First-principles data

crystal  symmetry  system  observed  method  remark  result
Lu  P6<sub>3</sub>/mmc, no. 194  -  -  DFT-LDA  -  electronic density of states near the Fermi level (within about 0.2 eV) 1.645 states/eV per atom; average electron speed at the Fermi level 3.025 10⁵ m/s
Cr1 Na1 S1 Se1  R3m, no. 160  -  -  DFT (PBE)  -  a-axis length 3.681 Å; lattice constant c 20.03 Å; crystal density 3.942 g/cm³; mean nearest-neighbor separation 2.579 Å; shortest interatomic distance 2.461 Å
B3NP2  Imm2  neutral O interstitial, 30-atom cell, from the pure elements  -  DFT (PBEsol)  -  E<sub>f</sub> 0.47 eV
Al7 Co1  P-6m2, no. 187  neutral Co<sub>Al</sub> center (site 4 of 4), in the aluminum-rich limit, using a cell of 32 atoms  -  MACE-MPA-0 (machine-learned potential)  -  E<sub>f</sub> 0.23 eV
C1 In2 S1(11-20) surface  R3m, no. 160  slab thickness = 3.8 Å  -  DFT-LDA  -  EA 4.42 eV
SnSi2O6  C2  -  -  SevenNet-0 (machine-learned potential)  -  cell volume per atom 15.0 Å³ per atom
Pd1 Se1 Te1(001) surface  C2/m, no. 12  slab thickness = 5.8 Å  -  DFT-LDA  -  electronic density of states near the Fermi level (within about 0.2 eV) 0.474 states/eV per atom
Cs1 Mn2 P2  I4/mmm, no. 139  Ba<sub>Cs</sub> center, substituted fraction x = 1/5  -  DFT-LDA  -  electronic density of states near the Fermi level (within about 0.4 eV) 0.800 states/eV per atom; spin polarisation of the electronic states near the Fermi level -51.48 %; total spin magnetic moment of the cell 15.62 Bohr magnetons; maximum local spin moment 1.655 Bohr magnetons
Bi1 Ge1 Sb1 Se4  R3m, no. 160  2D slab, 1L nanosheet  -  r2SCAN+rVV10  doubtful  EA 5.70 eV
Nb1 S4 Sn1  P2/m, no. 10  -  -  PBE+D3(BJ)  -  cell volume per atom 21.0 Å³ per atom
Mg1 N2 Sn1(11-20) surface  R3m, no. 160  slab thickness = 5.1 Å  -  DFT-LDA  -  ionisation energy 5.15 eV
Hf1 O8 Si2 Th1(100) surface  I-4m2, no. 119  slab thickness = 10.3 Å  -  r2SCAN+rVV10  -  ionisation energy 7.30 eV
Al1 Au1 Se2  Pmn2<sub>1</sub>, no. 31  -  -  PBE+D3  -  calculated direct band gap 0.385 eV
Rb1 S2 Y1(11-20) surface  R-3m, no. 166  slab thickness = 4.1 Å  -  DFT (PBEsol)  -  ionisation energy 5.14 eV
Al3 As1 P2  Cmc2<sub>1</sub>, no. 36  -  -  GFN1-xTB (tight binding)  -  Hill-averaged shear modulus G<sub>H</sub> 34.86 GPa; Young's modulus (Voigt–Reuss–Hill average) 89.56 GPa; highest Γ-point phonon frequency of the simulation cell 401.2 cm^-1; ΔH<sub>mix</sub> relative to AlP (P63mc) and AlAs (P63mc) -27.38 meV per atom
Al1 In1 Sb2  R3m, no. 160  neutral V<sub>In</sub> center, calculated in a cell of 28 atoms  -  DFT (PBEsol)  -  mean radial shift ⟨Δr⟩ of the defect's first neighbours (negative if inward) -0.476 Å; maximum change in position of a host atom 0.565 Å
Al1 Ge1 Si2 Ti2  C2, no. 5  -  -  DFT (PBE)  doubtful: it includes the strain energy of another functional's geometry  ΔH<sub>mix</sub> relative to TiSiGe (Fdd2) and TiAlSi (Fdd2) -9.143 meV per atom
Ge2 Ni1 Pd1  -  (100) slab, ≈9-Å-thick layer, indices in the ordered crystal's lattice basis  -  DFT (PBE)  -  electronic density of states near the Fermi level (within about 0.2 eV) 0.501 states/eV per atom
stishovite (SiO<sub>2</sub>)  -  (100) slab, slab thickness = 4.2 Å  SiO2 (amorphous): electron affinity 0.9 eV (298 K)  HSE06@PBE  -  EA 3.75 eV
Cd2 Hg1 S1 Te2(010) surface  Imm2, no. 44  slab thickness = 6.7 Å  -  DFT-LDA  doubtful: it includes the strain energy of another functional's geometry  E<sub>surf</sub> 0.36 J/m^2
zabuyelite (Li<sub>2</sub>CO<sub>3</sub>)  C2/c, no. 15  (001) slab, slab thickness = 8.7 Å  bulk Li2CO3 (C2/c): optical gap 7.5 eV (roughly, between 7.1 and 7.6 eV by the onset's assumed shape, at 295 K, by reflection electron energy loss spectroscopy)  PBE0@PBE  -  calculated energy band gap 7.44 eV
tetragonal WO3  P4/ncc  neutral H interstitial, 32-atom cell  -  r2SCAN meta-GGA  -  maximum change in position of a host atom 0.388 Å
NiIn2  I4/mcm  (101) surface, 10.3 Å film  -  PET-OMat-S (machine-learned potential)  -  E<sub>surf</sub> 0.64 J/m^2
zinc-blende AlN(110) surface  -  slab thickness = 6.2 Å  -  DFT (PBE)  doubtful: it includes the strain energy of another functional's geometry  E<sub>surf</sub> 2.27 J/m^2
Au1 Cu1 In1(001) surface  Cmcm, no. 63  slab thickness = 6.8 Å  -  DFT (PBE)  -  mean nearest-neighbor separation 2.741 Å; slab thickness between the outermost nuclei 4.979 Å; shortest interatomic distance 2.652 Å
HfSSe  P21/m  sheet, 1 layer  -  r2SCAN+rVV10  -  EA 5.04 eV
Hf1 Nb1 S4  P2/m, no. 10  2D slab, 2 ML  -  PBE+D3(BJ)  -  mean nearest-neighbor separation 2.487 Å; vertical distance between the top and bottom atoms 8.789 Å; average layer-to-layer distance 5.754 Å
Mg1 O6 Sb2  P4<sub>2</sub>/mnm, no. 136  neutral V<sub>Sb</sub> center, vs. pure elements, 36 atoms/cell  -  DFT-LDA  doubtful: it includes the strain energy of another functional's geometry  E<sub>f</sub> 14.48 eV
zinc-blende CdTe  F-43m  -  volume 34.01 Å³/atom (diffraction)  vdW-DF-cx  -  cell volume per atom 34.2 Å³ per atom
N1 Zr1  P6<sub>3</sub>/mmc, no. 194  -  N1 Zr1 (Fm-3m): volume 11.99 Å³/atom (diffraction)  WC  -  cell volume per atom 11.9 Å³ per atom
rhombohedral Sb(0001) surface  R-3m, no. 166  slab thickness = 11.0 Å  -  DFT (PBE)  -  electronic density of states near the Fermi level (within about 0.2 eV) 0.059 states/eV per atom
hexagonal MoP(11-20) surface  -  slab thickness = 8.0 Å  -  DFT (PBEsol)  -  electronic density of states near the Fermi level (within about 0.2 eV) 0.940 states/eV per atom